DFT results

With DFT (r2SCAN), we obtain for orthorhombic TiThB₄ (space group Cmmm) (remark: without LO-TO splitting) a top optical phonon of 838 cm-1.

Calculations on orthorhombic WNb (space group Cmmm) (at 12 GPa) with PET-OMat-S (machine-learned potential) (remark: without LO-TO splitting) yield a top optical phonon of 246 cm-1.

With DFT (PBE), we obtain for InScNP (space group P3m1) (remark: without LO-TO splitting) a top optical phonon of 457 cm-1.

With DFT (PBEsol), we obtain for 2H-silicon carbide (space group P6₃mc) (+2.4% uniaxial strain along [1-100], other dimensions held) (remark: without LO-TO splitting) a top optical phonon of 812 cm-1. Experimentally, unstrained SiC (3-layer polytype, F-43m) has a highest zone-centre phonon of 795 cm⁻¹ (Raman).

Calculations on Co2Ni2Mn (space group R-3m) with PET-OMat-S (machine-learned potential) (remark: without LO-TO splitting) yield a top optical phonon of 273 cm-1.

Calculations on hexagonal tungsten dinitride (space group P6̄m2) (+2% uniaxial strain along [1-100]) with DFT (PBEsol) (remark: without LO-TO splitting) yield a top optical phonon of 1084 cm-1.

Calculations on zincblende cadmium sulphide (+1% uniaxial strain along [111]) with Stillinger-Weber (force field) (remark: without LO-TO splitting) yield a top optical phonon of 381 cm-1. In the lab, CdS (F-43m) shows a highest zone-centre phonon of 246 cm⁻¹ (film, 4.1 nm, 100 K, in situ resonant Raman).

Calculations on tetragonal BaTiO3 (space group P4mm) (-1% biaxial strain in the (001) plane) with DFT (PBEsol) (remark: without LO-TO splitting) yield a top optical phonon of 543 cm-1. In the lab, unstrained BaTiO3 (P4mm) shows a highest zone-centre phonon of 515 cm⁻¹ (single crystal, Raman).

Calculations on KIn2Cl3 (space group Immm) with DFT (PBEsol) (remark: without LO-TO splitting) yield a top optical phonon of 143 cm-1.

With GFN1-xTB (tight binding), we obtain for rhombohedral PdCo₃Si₄ (space group R3) (remark: without LO-TO splitting) a top optical phonon of 380 cm-1.

Calculations on cubic Cd₂AgMg (space group Fm3̄m) with DFT (PBE) (remark: without LO-TO splitting) yield a top optical phonon of 190 cm-1.

Calculations on CuInPI (space group I212121) with DFT (LDA) (remark: without LO-TO splitting) yield a top optical phonon of 377 cm-1.

With SevenNet-0 (machine-learned potential), we obtain for monoclinic W₃Nb₃C₂N₄ (space group Cm) (remark: without LO-TO splitting) a top optical phonon of 645 cm-1.

With Tersoff (force field), we obtain for zincblende gallium(III) arsenide (+2% biaxial strain in the (110) plane, other dimensions held) (remark: without LO-TO splitting) a top optical phonon of 332 cm-1. Experiment gives unstrained GaAs (F-43m) a highest zone-centre phonon of 269.1 cm⁻¹ (polycrystal, 295 K, micro-Raman).

With PET-OMat-S (machine-learned potential), we obtain for tetragonal TiSnBa₂O₆ (space group P4/mmm) (remark: without LO-TO splitting) a top optical phonon of 689 cm-1.

Calculations on lonsdaleite germanium with DFT (r2SCAN) (remark: without LO-TO splitting) yield a top optical phonon of 300 cm-1. Measurements on it find a highest zone-centre phonon of 299 cm⁻¹ (4-layer polytype, powder, Raman).